DFT results

With PET-MAD-S 1.6 (machine-learned potential), we obtain for Fr₂MgS₂ in Ibam a mean atomic volume of 34.6 Å3/atom. Calculations on Te_{P} (site 2 of 5) in AsIn₆P₅ in Pm (1 in every 10 substituted) with WC yield a calculated HOMO-LUMO energy gap ΔEHL of 0.000 eV. Calculations on AsIn₅N₂Sb₂(010) surface in Cm (film thickness 6.0 Å) with r2SCAN yield a valence band maximum below the vacuum level of 5.01 eV. Calculations on v_{Ir}⁰ (site 3 of 3) in GaGe₃Ir₄Y₂ in P4̄m2 (periodic cell with 30 atoms) with PBEsol yield a near-Fermi-level density of states (DOS, window half-width ≈ 0.4 eV) of 0.485 states/eV per atom. With r2SCAN, we obtain for CrGa₂Sb₂(010) surface in Ibam (film thickness 17.5 Å) a magnetic moment of 0.41 μB per atom. Calculations on a free-standing 2D crystal of ReS₃Se₃W₂ in Cm (1-layer-thick film) with HSE06+D3(BJ) (remark: doubtful: it includes the strain energy of another functional's geometry) yield a formation energy of -0.46 eV atom⁻¹. With HISS, we obtain for the (100) surface of Cd5SeTe4 in Imm2 (9.1 Å film) a calculated lowest direct bandgap of 2.482 eV. In experiments on bulk Cd5SeTe4 (alloy, F-43m), the band gap is 1.43 eV (photoluminescence). Calculations on Pr2Ni2O3N in Fmmm with PBEsol yield an average distance d_avg from N to the 2 nearest atoms of 1.860 Å. Calculations on B_{C} (site 2 of 3) in Al₂C₂Ti₃V in P3̄m1 (B doping level: 8.33%) with PBEsol yield a near-Fermi-level density of states (DOS, window half-width ≈ 0.4 eV) of 0.451 states/eV per atom. With r2SCAN, we obtain for CoPTi(010) surface in Pnma (film thickness 5.3 Å) a near-Fermi-level density of states (DOS, window half-width ≈ 0.2 eV) of 0.837 states/eV per atom. Calculations on the (100) surface of Sr2In2Al in C2/m (10.4 Å film) with HSE12 yield a near-Fermi-level density of states (DOS, window half-width ≈ 0.2 eV) of 0.626 states/eV per atom. Calculations on V substituting for Hf in Hf6O in R-3 (1 in 24) with r2SCAN yield a near-Fermi-level density of states (DOS, window half-width ≈ 0.4 eV) of 0.589 states/eV per atom. Calculations on the (11-20) surface of Cu2Sb3 in R-3c (14.0 Å film) with MACE-MPA-0 (machine-learned potential) yield an E_surf of 0.33 J m⁻². Calculations on Ag₃La₄Zn in P4/mmm with mBEEF yield a near-Fermi-level density of states (DOS, window half-width ≈ 0.4 eV) of 0.887 states/eV per atom. Calculations on As₄Hf₄Ir₃Rh in P4̄3m with LAK yield a formation energy of -1.02 eV atom⁻¹. With LDA, we obtain for the (10-10) surface of W3Mo3Al2 in R32 (4.0 Å film) (remark: doubtful: it includes the strain energy of another functional's geometry) an E_surf of 3.20 J m⁻². With HISS, we obtain for Ge₂Sc(001) surface in Cmcm (film thickness 7.6 Å) a calculated band-gap energy of 0.00 eV. In the lab, bulk Ge2Sc (Cmcm) shows a band gap of 0 eV (a metal, no gap). Calculations on W4Sn2TeS7Se4 in P1 (middle pair) with HSE06 (remark: doubtful: the cells may differ in a second way, such as a distortion that only some of them made, so their differences needn't come from the stated change) yield a calculated maximum gap around the Fermi energy of 0.725 eV and a calculated HOMO-LUMO energy gap ΔEHL of 0.725 eV. With r2SCAN+D3(BJ)-ATM, we obtain for GaMg₄Sn(101) surface in P4/mmm (film thickness 3.8 Å) a vacuum work function of 3.70 eV. With HSE06, we obtain for AgCl(100) surface in P4₂/mnm (film thickness 10.6 Å) (remark: doubtful: it includes the strain energy of another functional's geometry) an E_surf of 0.12 J m⁻². With HSE06, we obtain for the (10-11) surface of RuPt in R-3m (7.0 Å film) a near-Fermi-level density of states (DOS, window half-width ≈ 0.2 eV) of 0.840 states/eV per atom. Calculations on Sr3CaAu2P2 in Cm with HSE06 yield a ΘD (elastic) of 184.1 K. With M08-HX, we obtain for Pb_{Tl} (site 2 of 2) in Cl₆SnSrTl₂ in R3 (1 in every 8 substituted) a calculated HOMO-LUMO energy gap ΔEHL of 3.523 eV, a net μ_spin per cell of 1 Bohr magnetons and a maximum local spin moment of 0.400 Bohr magnetons. Calculations on a film with its surfaces parallel to the (100) planes of AuGaNi₂ (with a thickness of about 9 Å, orientation given in the ordered crystal's own axes) with PBEsol yield a unit-cell edge length a of 2.795 Å, a lattice parameter b of 6.137 Å, an avg. NN distance rNN of 2.442 Å and a z_max − z_min of the atomic positions of 8.017 Å.